* ordered In₀.₅Ga₀.₅S (Pmn2₁), P on the S site (P_S) (next to 2 Ga and 1 In), 1 in 16: PBEsol cell length a 3.778 Å, length of lattice vector b 4.353 Å, unit cell dimension c 10.21 Å, mean dopant–neighbour distance over the 3 closest atoms 2.428 Å, change in cell volume per atom -1.765 %
* InTe, 2D form: r2SCAN cell length a 4.338 Å, length of lattice vector b 7.507 Å, average nearest-neighbor distance 2.823 Å, geometric thickness (center to center of the outermost atoms) 5.535 Å, mean separation ⟨d⟩ between indium and its 4 closest neighbors 2.839 Å
* ordered AlP₀.₅As₀.₅ (R3m), Zn on the Al site (Zn_Al) (next to 1 As and 3 P), under -1.2% of biaxial strain in the (0001) plane ({111} on the underlying cubic axes), 1 in 14: PBEsol cell length a 3.894 Å, unit cell dimension c 19.51 Å, mean dopant–neighbour distance over the 4 closest atoms 2.381 Å, change in cell volume per atom 0.311 %
* WSeS (P6̄m2), Cl on the Se site (Cl_Se) (site 1 of 2), 25% Cl: PBE+D3(BJ) cell length a 3.191 Å, unit cell dimension c 25.12 Å, mean dopant–neighbour distance over the 3 closest atoms 2.581 Å, change in cell volume per atom -0.586 %
* EuTiO₃ (I4/mcm): PBEsol cell length a 5.429 Å, unit cell dimension c 7.849 Å; vs measured: a = 5.519, c = 7.816 Å (tetragonal perovskite, 100 K, high-resolution powder x-ray diffraction)
* Ba₃SiO₅ (I4/mcm), Sb on the Si site (Sb_Si), 1 in 4: PBEsol cell length a 7.261 Å, unit cell dimension c 11.54 Å, mean dopant–neighbour distance over the 4 closest atoms 1.961 Å, change in cell volume per atom 4.018 %
* Fe₂Co₃Ni₃ (P4mm), Ru on the Fe site (Ru_Fe) (next to 4 Co and 8 Ni), 25% Ru: PBEsol cell length a 3.504 Å, unit cell dimension c 6.994 Å, mean dopant–neighbour distance over the 12 closest atoms 2.487 Å, change in cell volume per atom 1.525 %
* zinc-blende CdTe (F4̄3m): PBEsol cell length a 6.493 Å, crystallographic density Dx 5.824 g/cm3, average nearest-neighbor distance 2.812 Å, shortest interatomic distance 2.812 Å; vs measured: a = 6.477 Å (cubic), density = 5.87 g/cm³ (cubic, 300 K)
* LaRu2Al2B (P4/mmm), Pt substituting for Ru, 1 in 8: PBEsol cell length a 4.173 Å, unit cell dimension c 5.676 Å, mean dopant–neighbour distance over the 2 closest atoms 2.130 Å, change in cell volume per atom 0.349 %
* TiSiO₄ (P2), N on the O site (N_O) (site 2 of 6), 1 in 24: PBEsol cell length a 5.829 Å, length of lattice vector b 5.327 Å, unit cell dimension c 9.290 Å, mean dopant–neighbour distance over the 2 closest atoms 1.883 Å, change in cell volume per atom 0.757 %
* B2 ScCu: PBE cell length a 3.259 Å, crystallographic density Dx 5.207 g/cm3, average nearest-neighbor distance 2.822 Å, mean separation ⟨d⟩ between scandium and its 8 closest neighbors 2.822 Å; vs measured: a = 3.256 Å (diffraction)
* TaVH (Cm): PBEsol cell length a 4.602 Å, length of lattice vector b 3.222 Å, unit cell dimension c 4.481 Å, crystallographic density Dx 11.64 g/cm3, average nearest-neighbor distance 1.829 Å, lattice parameter β (conventional cell) 90.19 °
* t-ZrO₂, Sc on the Zr site (Sc_Zr), 1 in 8: PBEsol cell length a 3.603 Å, unit cell dimension c 5.122 Å, mean dopant–neighbour distance over the 4 closest atoms 2.087 Å, change in cell volume per atom -0.120 %
* Cu2InGaO4 (P-3m1), Si substituting for Ga, 1 in 4: PBE cell length a 3.180 Å, unit cell dimension c 11.70 Å, mean dopant–neighbour distance over the 6 closest atoms 1.885 Å, change in cell volume per atom -0.380 %
* CoPdGe₂ (Pmn2₁): PBEsol cell length a 3.402 Å, length of lattice vector b 5.498 Å, unit cell dimension c 6.099 Å, crystallographic density Dx 9.043 g/cm3, average nearest-neighbor distance 2.381 Å, shortest interatomic distance 2.376 Å
* Ga₃Te₄ (I4₁/amd), Al on the Ga site (Al_Ga) (6-fold site), 1 in 12: PBE cell length a 8.362 Å, unit cell dimension c 11.84 Å, mean dopant–neighbour distance over the 6 closest atoms 2.829 Å, change in cell volume per atom -0.247 %
* SrPbNb₂O₆ (Fm3̄m), Sb on the Pb site (Sb_Pb), 1 in 4: r2SCAN (remark: doubtful: the cell's symmetry or starting geometry may have kept it from a lower structure) cell length a 8.095 Å, mean dopant–neighbour distance over the 12 closest atoms 2.970 Å, change in cell volume per atom -0.012 %
* PdIn (P4/mmm), Hg on the In site (Hg_In), under +1% of biaxial strain in the (001) plane, 25% Hg: PBE cell length a 3.339 Å, unit cell dimension c 3.256 Å, mean dopant–neighbour distance over the 8 closest atoms 2.868 Å, change in cell volume per atom -0.070 %
* HfTa₃C₄ (Pm3̄m), B on the C site (B_C) (next to 2 Hf and 4 Ta), 1 in 16: r2SCAN cell length a 4.511 Å, mean dopant–neighbour distance over the 6 closest atoms 2.257 Å, change in cell volume per atom 0.516 %
* Fe₅Co₃ (Im3̄m): PBEsol cell length a 5.604 Å
* ordered W₀.₅Mo₀.₅Se₂ (P3̄m1), P on the Se site (P_Se) (site 2 of 4), 1 in 24: PBE+D3(BJ) cell length a 3.281 Å, unit cell dimension c 25.23 Å, mean dopant–neighbour distance over the 3 closest atoms 2.425 Å, change in cell volume per atom -1.019 %
* HfMoN2 (P-6m2): PBEsol cell length a 2.975 Å, unit cell dimension c 5.516 Å
* Y2Sc2InN5 (I4/mmm), C substituting for N (next to 1 In, 4 Sc and 1 Y), 20% C: PBEsol cell length a 3.358 Å, unit cell dimension c 23.18 Å, mean dopant–neighbour distance over the 6 closest atoms 2.349 Å, change in cell volume per atom 1.961 %
* MgSnAs2 (R3m), C substituting for As (next to 3 Mg and 1 Sn), 1 in 14: PBEsol cell length a 4.202 Å, unit cell dimension c 20.70 Å, mean dopant–neighbour distance over the 4 closest atoms 2.085 Å, change in cell volume per atom -4.167 %